DFT (PBEsol) predicts that Cu2InTe4Y (P2/m) has a shear modulus (Hill average) of 19.57 GPa, a Young's modulus (Hill average) of 50.88 GPa, a Poisson's ratio (Hill average) of 0.300, a longitudinal speed of sound in a polycrystal of 3.242 km/s, a transverse speed of sound in a polycrystal of 1.734 km/s and an elastic Debye temperature of 192.6 K.

DFT (PBEsol) gives AgAu2In2Ni (C2) a density of states within about 0.2 eV of the Fermi level of 0.448 states/eV per atom.

SG4 predicts that AsCd2P2Pb2Sb (C2) has a calculated band gap of 0.00 eV.

QSGW gives AgSTl (P3m1) (lattice fixed to that of KTlS) a calculated smallest direct gap of 1.496 eV.

HSE06 hybrid DFT gives P2ScY2Zr (Immm) (biaxially strained by +1.6% in the (001) plane, cell otherwise fixed) a density of states within about 0.2 eV of the Fermi level of 0.828 states/eV per atom, an energy relative to the unstrained cell of 6.508 meV/atom and a mean in-plane stress, positive in tension of 3.038 GPa.

HSE12 gives IrMnSnTi (F-43m) a mean electron effective mass of 3.84 electron masses.

HSE12 predicts that ordered Sr0.5Ca0.5O (I41/amd) has a calculated band gap of 5.48 eV.

PET-OMAD-S (machine-learned potential) predicts that AgCa10Cu (I4/mmm) has a formation energy of -0.04 eV per atom.

r2SCAN meta-GGA gives AgFeO4 (I-4) a lowest optical phonon at the zone centre (negative if imaginary) of 99.49 cm⁻¹.

WC gives AuCu4Hf (F-43m) (at p = 2 GPa) a density of states within about 0.2 eV of the Fermi level of 0.524 states/eV per atom.

PBEsol+D3(BJ) gives As4Ba3Cd2Cu2 (P-3m1) (remark: doubtful: the gap is so narrow that the bands may be crossed or inverted) a calculated band gap of 0.13 eV.

DFT-LDA gives ordered Hf0.5Ti1.5Al (P-3m1) a density of states within about 0.2 eV of the Fermi level of 1.044 states/eV per atom.

rVV10 gives H2SeCl (P1) (at 2 GPa) a lowest optical phonon at the zone centre (negative if imaginary) of 40.28 cm⁻¹.

PET-OMat-S (machine-learned potential) gives AlNaSe3SnTe (P1) a bulk modulus of 17 GPa.

MACE-MPA-0 (machine-learned potential) predicts that C2LiO2 (C2/m) has a lowest optical phonon at the zone centre (negative if imaginary) of 70.88 cm⁻¹.

HSE06 hybrid DFT predicts that AuMg3Pt2 (P4/mmm) has a calculated band gap of 0.00 eV.

HSE06 hybrid DFT predicts that As2AuCs4Cu (C2/m) has a calculated smallest direct gap of 1.728 eV.

SevenNet-l3i5 (machine-learned potential) predicts that Ba2Bi2O7 (Imma) has a bulk modulus of 87 GPa.

DD-r2SCANH+SOC predicts that CaO4W (I41/a) has a calculated band gap of 6.99 eV.

PET-OMat-S (machine-learned potential) predicts that AsBi3Nb2Ta2 (Pmm2) has a lowest optical phonon at the zone centre (negative if imaginary) of 39.07 cm⁻¹.

Experimentally, AsB (F-43m) has a highest zone-centre phonon of 698 cm⁻¹ (zinc blende, single crystal, 294 K, Raman spectroscopy). PBEsol+D3 gives cubic AsB (F-43m) (remark: without LO-TO splitting) a highest zone-center phonon frequency of 698 cm⁻¹.

r2SCAN meta-GGA predicts that Au5Ge (P-1) has a density of states within about 0.4 eV of the Fermi level of 0.316 states/eV per atom.

DFT (PBEsol) gives N4V3W (Pmm2) (lattice fixed to that of WMo3N4) a resistivity at 300 K of 21.6 μΩ cm.

r2SCAN meta-GGA gives Cd3Se7Zn4 (R3m) ((0001)-plane biaxial strain: -2%) an energy relative to the unstrained cell of 6.679 meV/atom and a mean in-plane stress, positive in tension of -2.168 GPa.